Simulation summary

optB88-vdW run on Sc3Ru2Zn (P4/mmm) finished: calculated band gap = 0.00 eV
DFT-PBEsol run on IrZnCuGa intermetallic (F-43m, #216) finished: lowest optical phonon at the zone centre (negative if imaginary) = 120.9 cm⁻¹
r2SCAN0 run on potassium barium antimonide (KBaSb) (P4/nmm, #129) finished: calculated smallest direct gap = 2.257 eV, median energy of the optical transitions = 4.456 eV
DFT-r2SCAN run on Br2 Cd1 Cl2 Li2 (Cmmm, #65) finished: lowest optical phonon at the zone centre (negative if imaginary) = 58.30 cm⁻¹, mean electronic relative permittivity = 3.253, long-wavelength refractive index (mean over directions) = 1.804
DFT-r2SCAN run on N1 Nb1 O2 Sr1 (I4cm, #108), uniaxial [110] strain of +0.5% finished: calculated band gap = 1.72 eV [observed: unstrained N1 Nb1 O2 Sr1 (alloy, I4/mcm): band gap = 1.9 eV (optical absorption edge)]
rev-vdW-DF2 run on Al2B (P63/mmc), on the lattice of Al2C finished: density of states within about 0.2 eV of the Fermi level = 0.306 states/eV per atom
DFT-r2SCAN run on SrPt2ZnCd (I-4m2), on the lattice of SrPt2ZnIn finished: resistivity from phonons at 300 K (in the basal plane) = 17.03 μΩ cm, resistivity from phonons at 300 K (along c) = 9.960 μΩ cm, electron-phonon coupling constant λ = 0.299, electrons' mean free path at 300 K = 12.20 nm
DFT-PBEsol run on TiNiAs (P63/mmc), on the lattice of HfNiAs finished: net moment = 0.00 μB per atom